{"compound": "BaPbRu2O6", "space_group": "P4/nbm, no. 125", "method": "LAK", "remark": "doubtful: it includes the strain energy of another functional's geometry", "ΔEf [eV/atom]": -1.69}
{"compound": "MgLa2GeO6", "space_group": "P4/mmm, no. 123", "method": "DFT-r2SCAN", "ΔEf [eV/atom]": -3.08}
{"compound": "PbZnS2", "space_group": "R-3m, no. 166", "method": "DFT-PBEsol", "ΔEf [eV/atom]": -0.51}
{"compound": "InGaPBi", "space_group": "R3m, no. 160", "method": "DFT-r2SCAN", "ΔEf [eV/atom]": -0.19}
{"compound": "LuYAg6", "space_group": "R-3m, no. 166", "method": "rVV10", "remark": "doubtful: it includes the strain energy of another functional's geometry", "ΔEf [eV/atom]": -0.20}
{"compound": "Cu5AuSn2", "space_group": "Amm2, no. 38", "method": "DFT-PBEsol", "ΔEf [eV/atom]": -0.03}
{"compound": "TcO2", "space_group": "P4_2/mnm, no. 136", "experiment": "TcO2 (P21/c): formation enthalpy -457.9 kJ/mol (solution calorimetry)", "method": "DFT-PBE", "ΔEf [eV/atom]": -1.39}
{"compound": "ordered Ge0.5Si0.5O2", "space_group": "Cm, no. 8", "system": "Cm atomic arrangement with 50% mixed pairs", "method": "DFT-PBE", "ΔEf [eV/atom]": -2.11}
{"compound": "In2Al3NAs4", "space_group": "Cm, no. 8", "method": "DFT-PBE", "ΔEf [eV/atom]": -0.32}
{"compound": "IrPdCo2Ge4", "space_group": "Pm, no. 6", "method": "RPBE", "remark": "doubtful: it includes the strain energy of another functional's geometry", "ΔEf [eV/atom]": -0.16}
{"compound": "MgZnIn4O8", "space_group": "F-43m, no. 216", "method": "DFT-PBEsol", "ΔEf [eV/atom]": -1.79}
{"compound": "α-CsPbI3", "space_group": "Pm-3m, no. 221", "experiment": "CsPbI3 (Pnma): formation enthalpy -538.9 kJ/mol (solution calorimetry in DMSO)", "method": "DFT-PBEsol", "ΔEf [eV/atom]": -1.16}
{"compound": "SrGd2Ag8Ga3", "space_group": "C2/m, no. 12", "method": "PBE+U", "ΔEf [eV/atom]": -0.30}
{"compound": "Pb2TiMoO6", "space_group": "P4/mmm, no. 123", "method": "DFT-r2SCAN", "remark": "doubtful: it includes the strain energy of another functional's geometry", "ΔEf [eV/atom]": -2.18}
{"compound": "Al5P3As2", "space_group": "R3m", "method": "vdW-DF-C09", "ΔEf [eV/atom]": -0.54}
{"compound": "LaScSn", "space_group": "I4/mmm, no. 139", "method": "DFT-PBE", "ΔEf [eV/atom]": -0.65}
{"compound": "Rb3PbMn2F9", "space_group": "P4/mmm, no. 123", "method": "PBE+U", "ΔEf [eV/atom]": -2.90}
{"compound": "CaLaV2O6", "space_group": "P2_1, no. 4", "method": "PBE+U", "ΔEf [eV/atom]": -3.10}
{"compound": "Hg2ZnTe3", "space_group": "P3m1, no. 156", "method": "AM05", "ΔEf [eV/atom]": -0.19}
{"compound": "WTa3STe7", "space_group": "Pm, no. 6", "method": "MACE-MPA-0 (machine-learned potential)", "remark": "doubtful: it includes the strain energy of another functional's geometry", "ΔEf [eV/atom]": -0.38}
{"compound": "B5NP4", "space_group": "Cm, no. 8", "method": "DFT-PBEsol", "ΔEf [eV/atom]": -0.39}
{"compound": "LiPdAl2", "space_group": "Fm-3m, no. 225", "method": "rSCAN", "ΔEf [eV/atom]": -0.66}
{"compound": "Ti4C3N", "space_group": "R-3m, no. 166", "method": "DFT-PBEsol", "ΔEf [eV/atom]": -1.20}
{"compound": "NbTa2Ge2Si4", "space_group": "C2", "method": "DFT-PBEsol", "remark": "doubtful: it includes the strain energy of another functional's geometry", "ΔEf [eV/atom]": -0.50}